1. SnZnO2 [P63mc]: GW (G₀W₀@HSE06) calculated band-gap energy 1.75 eV
2. tetragonal TiNiPd2 [P4/mmm, tetragonal], P = 6 GPa: DFT (r2SCAN) atomic volume 13.3 Å^3/atom
3. w-boron nitride, -1.5% uniaxial strain parallel to [11-20]: hybrid DFT (HSE06) calculated band-gap energy 6.53 eV; vs measured: unstrained BN (hexagonal layered, P63/mmc): band gap 6.08 eV (two-photon excitation spectroscopy)
4. tetragonal ZrIr2Pd [P4/mmm, tetragonal], at the lattice parameters of ZrIr2Ni: BEEF-vdW in-plane ρλ product 8.167 10⁻¹⁶ Ω m², out-of-plane (c-axis) ρλ product 10.64 10⁻¹⁶ Ω m²
5. TiCu2Pd [P4/mmm]: PBEsol+SOC net magnetization 0.29 μB per atom
6. tetragonal SrPd2Au4 [I4/mmm, tetragonal]: HSE12 calculated band-gap energy 0.00 eV
7. tetragonal B2PAs [P-4m2, tetragonal], (100) plane strained biaxially by +1.5%: hybrid DFT (HSE06) calculated band-gap energy 1.67 eV
8. MgZn3Te4 [P-4m2]: hybrid DFT (HSE06) frequency of the lowest Γ-point optical mode (negative values denote imaginary frequencies) 44.10 cm-1
9. MgZnO2 [Pmmn]: DFT (PBEsol) heat of formation -2.08 eV per atom
10. tetragonal TiAgAu [I4mm, tetragonal]: WC electronic density of states near the Fermi level (within about 0.2 eV) 0.589 states/eV per atom, average electron speed at the Fermi level 2.404 10⁵ m/s, spin polarization around the Fermi energy 36.02 %, highest spin magnetic moment among all atomic sites 0.349 μ_B
11. tetragonal NbW5Ta2 [I4/mmm, tetragonal]: WC calculated band-gap energy 0.00 eV
12. Ir2AgAuSn8 [I4/mmm]: DFT (r2SCAN) calculated band-gap energy 0.00 eV
13. rhombohedral ordered Hg0.8Cd0.2S [R3m, rhombohedral]: Stillinger-Weber (force field) frequency of the lowest Γ-point optical mode (negative values denote imaginary frequencies) 33.77 cm-1
14. WC-type ruthenium monoboride: DFT (PBEsol) electronic density of states near the Fermi level (within about 0.2 eV) 0.269 states/eV per atom, average electron speed at the Fermi level 6.717 10⁵ m/s, directionally averaged bare plasma frequency 5.881 eV, basal-plane Drude plasma energy ħω_p 6.704 eV, c-axis unscreened plasma energy 3.724 eV, directionally averaged resistivity–mean free path product 10.44 10⁻¹⁶ Ω m²
15. hexagonal Ti6InSn [P-6m2, hexagonal]: DFT (r2SCAN) calculated density 6.040 g/cm^3, mean nearest-neighbour distance 2.920 Å, unit-cell parameter a 5.893 Å, c 4.761 Å, average distance from the Sn site to its 12 nearest neighbors 2.939 Å
16. Nb2MoAu [P4/mmm]: vdW-DF-cx atomic volume 17.0 Å^3/atom
17. cubic CrRh3 [Pm-3m, cubic]: PBEsol+DMFT largest lasting magnetic moment of any d shell in the paramagnetic regime 1.959 μ_B, maximum instantaneous local moment of a d shell 2.814 μ_B, quasiparticle mass renormalisation 2.859
18. orthorhombic Ta2TiFe3Co3Si3 [Imm2, orthorhombic]: DFT (PBEsol) bulk elastic modulus 247 GPa
19. InGa2N3 [P3m1], +1.2% biaxial strain in the (0001) plane: PBEsol+D3(BJ) atomic volume 12.9 Å^3/atom
20. monoclinic In2O3 (indium(III) oxide) [C2/m, monoclinic], +1.5% uniaxial strain parallel to [100]: PBE0 atomic volume 12.2 Å^3/atom; vs measured: unstrained In2O3 (R-3c): volume 12.61 Å³/atom (diffraction)
21. tetragonal Cu2ZnI4 [I-42m, tetragonal]: hybrid DFT (HSE06) (remark: without LO-TO splitting) maximum zone-center phonon frequency (no LO-TO splitting) 169 cm-1
22. hexagonal CdZrAg [P63/mmc, hexagonal]: DFT (r2SCAN) heat of formation -0.13 eV per atom
23. monoclinic V2CAs2 [C2/m, monoclinic]: HSE06+D3(BJ) calculated band-gap energy 0.00 eV
24. triclinic BeCdZn4S2TeSe3 [P1, triclinic]: DFT (r2SCAN) static ε_r 9.6
25. tetragonal SrO2 (strontium peroxide) [P42/mnm, tetragonal]: DFT (PBEsol) heat of formation -1.92 eV per atom; vs measured: SrO2 (I4/mmm): formation enthalpy -151.71 kcal/mol
26. BaZn2GaSn [Fmm2]: r²SCAN+D3(BJ) electronic density of states near the Fermi level (within about 0.4 eV) 0.316 states/eV per atom
27. BaZnSi [P-6m2]: HSE12 frequency of the lowest Γ-point optical mode (negative values denote imaginary frequencies) 100.0 cm-1
28. orthorhombic AuCuGaAl [Cmme, orthorhombic], at the lattice parameters of IrCuGaAl: DFT (r2SCAN) mean nearest-neighbour distance 2.505 Å, average distance from the Au site to its 14 nearest neighbors 2.804 Å
29. tetragonal Ti2Co [I4/mmm, tetragonal], P = 8 GPa: HISS net magnetization 0.15 μB per atom
30. tetragonal Cs2TeO4 (cesium tellurate) [I4/mmm, tetragonal]: DFT (r2SCAN) (remark: doubtful: two programs disagree under PBEsol) static ε_r 20.0
31. monoclinic Ga4Al2As5P [Cm, monoclinic]: DFT (PBEsol) average electron effective mass 0.11 m0
32. tetragonal LaSc2Ga2 [I4/mmm, tetragonal]: r²SCAN+rVV10 heat of formation -0.59 eV per atom